Calculations on the Ru-Ir compound RuIr (space group #187) with PBEsol yield a bulk modulus B of 373 GPa.
With PET-OMAD-S (machine-learned potential), we obtain for the Ru-Cu-Nb compound RuCuNb$_2$ (space group #123) a bulk modulus B of 183 GPa.
Calculations on cubic BaF$_2$ (space group #225) (under 8 GPa) with PET-OMAD-S (machine-learned potential) yield a bulk modulus B of 97 GPa. Experimentally, BaF2 (Fm-3m) at ambient pressure has a bulk modulus of 56.4 GPa (300 K).
Calculations on graphite (C) (space group P63/mmc) (at 4 GPa) with rev-vdW-DF2 yield a bulk modulus B of 194 GPa. Experiment gives C (graphite, P63/mmc) at ambient pressure a bulk modulus of 33 GPa (298 K).
With PBEsol, we obtain for ordered Hg$_{0.5}$Zn$_{0.5}$Te (space group #115) a bulk modulus B of 46 GPa.
With PBEsol, we obtain for GaBP$_2$ (space group #115) ((001) in-plane biaxial strain of -0.5%) a bulk modulus B of 121 GPa.
Calculations on B3 AlAs with PBEsol yield a bulk modulus B of 72 GPa. Measurements on AlAs (F-43m) find a bulk modulus of 74 GPa (X-ray diffraction in a diamond anvil cell).
Calculations on vacancy-ordered double perovskite rubidium hexachloroplatinate (space group #225) with r2SCAN yield a bulk modulus B of 16 GPa.
With PET-OMat-S (machine-learned potential), we obtain for HfWC (hafnium tungsten carbide) (space group #156) a bulk modulus B of 219 GPa.
Calculations on Mg8SnSi3 (space group Pm-3m) with PBEsol yield a bulk modulus B of 53 GPa.
Calculations on B$_3$N$_2$P (space group #119) with PBE yield a bulk modulus B of 263 GPa.
Calculations on Ruddlesden-Popper Ba$_2$ZrO$_4$ (space group #139) with PBEsol yield a bulk modulus B of 119 GPa.
With PBEsol, we obtain for SrCa$_3$Zn$_2$N$_4$ (strontium calcium zinc nitride) (space group #38) a bulk modulus B of 83 GPa.
With PET-OMAD-S (machine-learned potential), we obtain for KZnAs (space group P63/mmc) a bulk modulus B of 36 GPa.
With r2SCAN, we obtain for B2 CoGa (space group Pm-3m) a bulk modulus B of 203 GPa.
Calculations on cubic Rb$_2$S (ε_[001] = +1.5%, uniaxial) with PBEsol yield a bulk modulus B of 18 GPa.
Calculations on the V-Pd compound VPd$_2$ (space group #71) with PET-OMAD-S (machine-learned potential) yield a bulk modulus B of 212 GPa.
With PBEsol, we obtain for ordered Cd$_{0.5}$Zn$_{0.5}$O (space group #156) a bulk modulus B of 116 GPa.
Calculations on WC-type MoP with PBEsol yield a bulk modulus B of 238 GPa. As measured, MoP (P-6m2) has a bulk modulus of 213 GPa (WC-type hexagonal, powder, 300 K, high-pressure synchrotron XRD).
Calculations on D022 TlPd$_3$ with PET-OMAD-S (machine-learned potential) yield a bulk modulus B of 155 GPa.
Calculations on rock-salt LaS (space group Fm-3m) with PBE yield a bulk modulus B of 82 GPa. In the lab, it shows a bulk modulus of 83 GPa (fcc).
Calculations on NaInSe$_2$ (sodium indium selenide) (space group #166) ((0001) in-plane biaxial strain of -1.2%) with PBEsol yield a bulk modulus B of 46 GPa.
With PET-OMat-S (machine-learned potential), we obtain for the Ti-Mo-Pt compound TiMo$_5$Pt$_2$ (space group #115) a bulk modulus B of 233 GPa.
With PBEsol, we obtain for Li4Zn3CdAs4 (space group P-43m) a bulk modulus B of 58 GPa.